| Crystal | Symmetry | Functional | Remark | Result | lab value |
|---|---|---|---|---|---|
| Ba2SmInTe5 | Cmc21 | HSEsol | - | unit-cell parameter a 4.533 Å; unit-cell parameter b 20.141 Å; cell length c 14.076 Å | a = 4.535, b = 20.151, c = 14.086 Å (153 K, diffraction, on the paper's own axes) |
| zirconium chloride (ZrCl₄) | P2/c | BLYP | it relaxed far from the starting structure | unit-cell parameter a 10.786 Å; unit-cell parameter b 12.689 Å; cell length c 6.500 Å; beta 99.85 degrees | a = 6.361, b = 7.407, c = 6.256 Å (X-ray diffraction, on the paper's own axes) |
| NaAsSe2 | Pbca | BLYP | - | unit-cell parameter a 6.099 Å; unit-cell parameter b 25.981 Å; cell length c 12.428 Å | a = 5.83, b = 24.27, c = 11.82 Å (diffraction, on the paper's own axes) |
| iron manganese silicide (Fe₂MnSi) | Fm3̄m | HSE06+D3 | - | unit-cell parameter a 5.806 Å | a = 5.663 Å (L21, 298 K) |
| Cs1 La1 O12 P4 | P2₁ | r²SCAN+D3 | - | unit-cell parameter a 7.233 Å; unit-cell parameter b 9.295 Å; cell length c 8.827 Å; beta 99.33 degrees | - |
| zirconium tungsten oxide (ZrW₂O₈) | P2₁3 | r2SCAN meta-GGA | - | unit-cell parameter a 9.212 Å | a = 9.155 Å (302 K, diffraction) |
| CaZn2N2 | P-3m1 | r²SCANh | - | unit-cell parameter a 3.438 Å; cell length c 5.966 Å | a = 3.464, c = 6.01 Å (powder X-ray diffraction) |
| barium tin sulfide (BaSn₂S₅) | Pccn | DFT (PBEsol) | - | unit-cell parameter a 6.658 Å; unit-cell parameter b 10.637 Å; cell length c 11.242 Å | a = 6.674, b = 10.607, c = 11.394 Å (293 K, diffraction, on the paper's own axes) |
| B1 CaTe | - | vdW-DF2 | - | unit-cell parameter a 6.511 Å | a = 6.345 Å (rocksalt) |
| antifluorite Mg₂Pb | - | MS2 | - | unit-cell parameter a 6.837 Å | a = 6.836 Å (300 K) |
| β-YF₃ | - | MS2 | - | unit-cell parameter a 6.373 Å; unit-cell parameter b 6.871 Å; cell length c 4.379 Å | a = 6.353, b = 6.85, c = 4.393 Å (diffraction, on the paper's own axes) |
| CsCl-type CsBr | Pm3̄m | HSE06 hybrid DFT | - | unit-cell parameter a 4.342 Å | a = 4.3 Å (CsCl type) |
| Rb2CuVS4 | Fddd | rVV10 | - | unit-cell parameter a 5.466 Å; unit-cell parameter b 13.260 Å; cell length c 23.187 Å | a = 5.448, b = 13.31, c = 23.431 Å (293 K, diffraction, on the paper's own axes) |
| YbTe | Fm-3m | AM05 | - | unit-cell parameter a 6.172 Å | a = 6.36 Å |
| Mo1 O7 Te1 Zn2 | P2₁ | PBE0 | - | unit-cell parameter a 5.166 Å; unit-cell parameter b 8.617 Å; cell length c 7.323 Å; beta 100.56 degrees | - |
| monoclinic Ag₃VO₄ | - | PBE0 | - | unit-cell parameter a 10.645 Å; unit-cell parameter b 5.074 Å; cell length c 10.183 Å; beta 116.85 degrees | a = 10.188, b = 4.975, c = 10.201 Å (single crystal, 153 K, single-crystal X-ray diffraction, on the paper's own axes) |
| barium strontium titanium oxide (Ba₃Sr₂Ti₅O₁₅) | C2/m | vdW-DF3-opt2 | - | unit-cell parameter a 16.777 Å; unit-cell parameter b 5.598 Å; cell length c 6.855 Å; beta 105.80 degrees | - |
| dhcp La | P6₃/mmc | PBE0 | - | unit-cell parameter a 3.830 Å; cell length c 12.306 Å | a = 3.77, c = 12.159 Å (double hcp, 298 K) |
| Cu4O3 | I41/amd | r²SCAN+rVV10 | - | unit-cell parameter a 5.765 Å; cell length c 9.849 Å | a = 5.837, c = 9.932 Å |
| potassium iron oxide (KFeO₂) | Pbca | RPBE | - | unit-cell parameter a 5.742 Å; unit-cell parameter b 11.520 Å; cell length c 16.285 Å | a = 5.577, b = 11.227, c = 15.89 Å (diffraction, on the paper's own axes) |
| Ga3 O14 Si2 Sr3 Ta1 | P321 | r²SCAN0 | - | unit-cell parameter a 8.267 Å; cell length c 5.054 Å | a = 8.293, c = 5.077 Å (single crystal, single-crystal X-ray diffraction) |
| CrB-type NiB | - | r²SCAN-L | - | unit-cell parameter a 2.960 Å; unit-cell parameter b 7.330 Å; cell length c 2.967 Å | a = 2.925, b = 7.396, c = 2.966 Å (diffraction, on the paper's own axes) |
| intermetallic ZrIrSn | P6̄2c | r2SCAN meta-GGA | - | unit-cell parameter a 7.346 Å; cell length c 7.404 Å | a = 7.321, c = 7.322 Å (single crystal, single-crystal X-ray diffraction) |
| β-NiGa | - | BEEF-vdW | - | unit-cell parameter a 2.936 Å | a = 2.879 Å (β, CsCl type) |